compound & space group & system & theory & remark & result & measured \\
\hline
GdTiNbO6 (gadolinium titanium niobate) & #33 & - & DFT (r2SCAN) & - & signed distance to the hull of all other phases (positive above) 4 meV/atom & - \\
V2Ni4Cu3(001) surface & #12 & slab: large & RPBE & - & hydrogen adsorption energy calculated with the RPBE functional -0.20 eV; sulfur adsorption energy calculated with the RPBE functional -1.06 eV; RPBE adsorption energy difference E_ads(H) − E_ads(S) 0.86 eV & - \\
Sc2Zr3N6 & #12 & He_i defect & DFT (r2SCAN) & in a cell of 22 atoms & interstitial helium binding energy -0.61 eV; change in cell volume induced by one extra helium atom 1.8 Å³ & - \\
Ba2PbTiO6 & #8 & - & an optimally tuned hybrid (PBE-based) & - & optimally tuned α_SR 19.9 %; ⟨r²⟩ − ⟨r⟩² of the Wannier function used for tuning 1.50 Å² & - \\
KNaBi2Te4 & #166 & - & r2SCAN+rVV10 & - & cell volume per atom 34.3 Å³ per atom & - \\
AlTe (aluminum monotelluride) & #194 & - & an optimally tuned hybrid (PBE-based, with a spin-orbit correction) & - & offset of the lowest direct gap above the band gap, calculated with the optimally tuned hybrid 1.08 eV & - \\
Rh2(TeO3)3 & #176 & - & hybrid DFT (HSE06) & - & calculated E_g 3.00 eV & - \\
fcc elemental mercury & - & - & DFT (r2SCAN) & - & cell volume per atom 27.5 Å³ per atom & Hg (P21/c): volume = 45.13 Å³/atom (diffraction) \\
Ba7I2F12 & #164 & - & DFT (r2SCAN) & - & ΔH_f -3.85 eV/atom & - \\
CuMoO4 (copper(II) molybdate) & #84 & - & r2SCAN+U & - & ΔH_f -1.49 eV/atom & CuMoO4 (P-1): formation enthalpy = -225 kcal/mol (298 K) \\
double perovskite La2NiTiO6(010) surface & - & - & DFT (r2SCAN) & - & valence band maximum below the vacuum level 5.45 eV & - \\
Sc3InO2(011) surface & #59 & - & DFT (r2SCAN) & perhaps lowered by a distortion & γ_surf 1.21 J m-2 & - \\
Bi3O3(AsO4) & #160 & (13-41) face & DFT (r2SCAN) & - & γ_surf 0.51 J m-2 & - \\
Li2ZrSnS4(021) surface & #13 & - & r2SCAN+D3 & perhaps lowered by a distortion & γ_surf 0.49 J m-2 & - \\
NaNi2AlO6 & Cmcm & (001) surface, no spin & r2SCAN+U+rVV10 & - & γ_surf 0.57 J m-2 & - \\
LiCu3 & #194 & - & DFT (PBEsol) & - & ΔH_f -0.01 eV/atom & - \\
Sr2GeAs2TeO12 & #12 & - & hybrid DFT (HSE06) & - & ΔH_f -1.81 eV/atom & - \\
orthorhombic indium vanadate & - & neutral Vac_O defect, at the O-rich extreme & r2SCAN+U & - & formation enthalpy 4.67 eV & - \\
MnIrPd & P4/nmm & - & DFT (r2SCAN) & - & ΔH_f -0.33 eV/atom & - \\
RbTi6N8 & P21/m & - & DFT (r2SCAN) & - & cell volume per atom 12.4 Å³ per atom & - \\
V2CN & #194 & - & DFT (r2SCAN) & - & density ρ 6.02 g/cc; signed distance to the hull of all other phases (positive above) 67 meV/atom; cohesive energy per atom 6.35 eV/atom; DOS at E_F 0.46 per eV per atom & - \\
ZnSe (zinc(II) selenide) & #143 & - & hybrid DFT (HSE06) & - & calculated E_g 2.54 eV & ZnSe (zincblende, F-43m): band gap = 2.67 eV \\
high-temperature hexagonal barium monoaluminate & - & - & DD-r2SCANH with spin-orbit coupling & - & DD-r²SCANH direct–fundamental gap difference E_g,dir − E_g 0.15 eV & - \\
SrThCu2Ge2N2 & #99 & - & DFT (r2SCAN) & - & bulk elastic modulus 119 GPa & - \\